DFT results

PtCs2P6 (#162)
functional: HSE06 hybrid DFT
calculated band gap: 0.99 eV

MoZnHgO4 (#216)
functional: HSE06 hybrid DFT
calculated band gap: 4.23 eV

AgTaSe3 (Cmcm)
functional: HSE06 hybrid DFT
calculated band gap: 0.00 eV

U2BiSb (R-3m)
functional: r2SCAN+rVV10
calculated band gap: 0.00 eV

Li2TiO3 (lithium metatitanate) (#15)
functional: DFT (PBE)
calculated band gap: 3.44 eV

HfMgLuLaO6 (#4)
functional: r2SCAN meta-GGA
calculated band gap: 5.16 eV

InRbH2 (#63)
functional: HSE06 hybrid DFT
calculated band gap: 1.47 eV

CaBeF4 (calcium fluoroberyllate) (#14)
functional: DD-r2SCANH
calculated band gap: 14.06 eV

Lu3InB (Pm-3m)
functional: r2SCAN meta-GGA
calculated band gap: 0.00 eV

BeNaRbF4 (#143)
functional: DD-r2SCANH with spin-orbit coupling
calculated band gap: 13.05 eV

NaSiH3 (sodium silanide) (#160)
functional: r2SCAN meta-GGA
calculated band gap: 2.94 eV

BaSe7O15 (Pm)
functional: r2SCAN+rVV10
calculated band gap: 3.24 eV

Cs2KAg3P2 (R-3m)
functional: DD-RSH-CAM with spin-orbit coupling
calculated band gap: 2.46 eV

Zn2TlLiS4 (#82)
functional: r2SCAN+rVV10
calculated band gap: 1.52 eV

Bi2LaO4Cl (#123)
functional: HSE06 hybrid DFT
calculated band gap: 2.17 eV
experiment: Bi2LaO4Cl (P21/c): band gap 2.79 eV (powder, optical absorption edge)

BaClF (F-43m)
functional: DD-r2SCANH with spin-orbit coupling
calculated band gap: 9.80 eV

TlCsF4 (#14)
functional: HSE06 hybrid DFT
calculated band gap: 4.48 eV

CoO(OH) (cobalt oxyhydroxide) (#31)
functional: HSE06 hybrid DFT
calculated band gap: 3.37 eV

BeCu2SiSe4 (#31)
functional: HSE06 hybrid DFT
calculated band gap: 1.86 eV

delafossite CuScO2 (R-3m)
functional: HSE06 hybrid DFT
calculated band gap: 3.59 eV
experiment: optical gap 3.88 eV (3-layer polytype, powder, UV-vis absorption spectra)

Lu2HgF8 (Ama2)
functional: HSE06 hybrid DFT
calculated band gap: 5.23 eV

Ca6Cu5Si7 (P-62m)
functional: r2SCAN meta-GGA
calculated band gap: 0.00 eV

PbReO4F (P21)
functional: evGW0
calculated band gap: 5.70 eV

Cs2HfI6 (Fm-3m)
functional: HSE06 hybrid DFT
calculated band gap: 3.01 eV